{"compound": "1T-SnS2", "experiment": "smallest direct gap = 2.88 eV (CdI2 type (C6), direct transition, optical absorption)", "method": "HSE06", "calculated min. direct gap [eV]": 2.400}
{"compound": "antifluorite Na2Se", "system": "+2% strain along the [001] axis, no transverse cell relaxation", "method": "GW (G0W0@PBE)", "calculated min. direct gap [eV]": 3.383}
{"compound": "PbTiO3", "space_group": "Amm2", "system": "on the lattice of PbZrO3", "method": "PBE0", "calculated min. direct gap [eV]": 4.815}
{"compound": "monoclinic HfTiGe2O8", "space_group": "Pm", "system": "+2.4% strain along the [010] axis, no transverse cell relaxation", "method": "GLLB-SC", "calculated min. direct gap [eV]": 5.838}
{"compound": "fluorite MgF2", "space_group": "Fm-3m", "experiment": "MgF2 (P42/mnm): band gap = 12.2 eV", "method": "HSE06@PBE", "calculated min. direct gap [eV]": 8.977}
{"compound": "hexagonal KSrCO3F", "space_group": "P-6m2", "system": "under uniaxial strain of +4.5% in the [0001] direction", "experiment": "unstrained KSrCO3F (P-6m2): optical gap = 6.36 eV (single crystal, UV transmission cut-off wavelength)", "method": "GW (G0W0@PBE)", "calculated min. direct gap [eV]": 6.664}
{"compound": "monoclinic WMoO6", "space_group": "P21", "system": "under uniaxial strain of +2.25% in the [100] direction", "method": "PBEsol", "remark": "doubtful: the cells may differ in a second way, such as a distortion that only some of them made, so their differences needn't come from the stated change", "calculated min. direct gap [eV]": 1.199}
{"compound": "orthorhombic RbAuSe", "space_group": "Cmcm", "system": "+3% shear, axes [001] and [010]", "method": "GW (G0W0@PBE)", "calculated min. direct gap [eV]": 3.141}
{"compound": "rock-salt NaBr", "space_group": "Fm-3m", "experiment": "band gap = 7.1 eV", "method": "LDA", "calculated min. direct gap [eV]": 3.699}
{"compound": "monoclinic CdSnO3", "space_group": "C2/m", "system": "-1% isotropic strain within the (001) plane", "experiment": "unstrained CdSnO3 (Pnma): band gap = 3.0 eV (powder)", "method": "PBE", "calculated min. direct gap [eV]": 0.584}
{"compound": "trigonal Al2CS", "space_group": "P3m1", "method": "LDA", "calculated min. direct gap [eV]": 2.602}
{"compound": "orthorhombic Mg2Zn2S3Se", "space_group": "Amm2", "system": "+2% isotropic strain within the (100) plane", "method": "PW91", "calculated min. direct gap [eV]": 1.828}
{"compound": "monoclinic ScGaAl6N8", "space_group": "C2/m", "method": "PBE", "calculated min. direct gap [eV]": 2.916}
{"compound": "trigonal W2MoO9", "space_group": "P-3m1", "method": "HSE06@PBE", "calculated min. direct gap [eV]": 2.119}
{"compound": "wurtzite CdS", "system": "+2% strain along the [11-20] axis, no transverse cell relaxation", "experiment": "unstrained CdS (greenockite, P63mc): band gap = 2.4 eV", "method": "HSE06@PBE", "calculated min. direct gap [eV]": 2.056}
{"compound": "tetragonal CaPbZr2O6", "space_group": "P4/mmm", "method": "PBEsol", "calculated min. direct gap [eV]": 2.893}
{"compound": "trigonal InGa3N4", "space_group": "P3m1", "experiment": "In0.25Ga0.75N (alloy, wurtzite, P63mc): band gap = 2.71 eV (film, spectroscopic ellipsometry)", "method": "mBJ", "calculated min. direct gap [eV]": 1.377}
{"compound": "Hf2Te3S3", "system": "2D slab, +3% in-plane biaxial strain", "method": "r2SCAN", "calculated min. direct gap [eV]": 0.404}
{"compound": "Ba2TiSnO6", "space_group": "P4/mmm", "system": "at 4 GPa", "method": "PBE+U", "calculated min. direct gap [eV]": 3.069}
{"compound": "In4Se3S", "space_group": "P3m1", "method": "HSE06", "calculated min. direct gap [eV]": 1.226}
{"compound": "Sb2Se2Te", "system": "2D slab, +1.5% in-plane biaxial strain", "method": "PBEsol", "calculated min. direct gap [eV]": 0.947}
{"compound": "monoclinic LaYSc2O6", "space_group": "Pm", "method": "WC", "calculated min. direct gap [eV]": 3.415}
{"compound": "tetragonal YGaAl2N4", "space_group": "P-42m", "method": "PBE", "calculated min. direct gap [eV]": 2.414}
{"compound": "orthorhombic Ga3AlAs3Sb", "space_group": "Pmm2", "method": "HSE06+D3(BJ)-ATM", "calculated min. direct gap [eV]": 1.406}
{"compound": "ilmenite-type ZnSiO3", "system": "at p = 4.5 GPa", "method": "HSE06", "calculated min. direct gap [eV]": 6.350}
{"compound": "cubic Mg2Si", "space_group": "Fm-3m", "experiment": "smallest direct gap = 2.1 eV (fluorite, Γ15 to Γ1 transition, from optical spectra)", "method": "GW (G0W0@PBE)", "calculated min. direct gap [eV]": 2.381}
{"compound": "trigonal Al2NP", "space_group": "P3m1", "method": "HSE06", "calculated min. direct gap [eV]": 0.208}
{"compound": "tetragonal Na2Zn2CSe", "space_group": "P4mm", "system": "under uniaxial strain of -2.4% in the [001] direction", "method": "RPBE+D3", "calculated min. direct gap [eV]": 0.816}
{"compound": "CdSeO4", "space_group": "Cmcm", "method": "GLLB-SC", "calculated min. direct gap [eV]": 4.126}
{"compound": "hexagonal La2O2S", "system": "under uniaxial strain of +1.2% in the [0001] direction", "method": "PBEsol", "calculated min. direct gap [eV]": 3.085}
{"compound": "WSSe", "system": "2D slab", "method": "HSE06@PBE", "calculated min. direct gap [eV]": 2.259}
{"compound": "GaAlAs2", "space_group": "Pmn21", "method": "HSE06@PBE", "calculated min. direct gap [eV]": 1.643}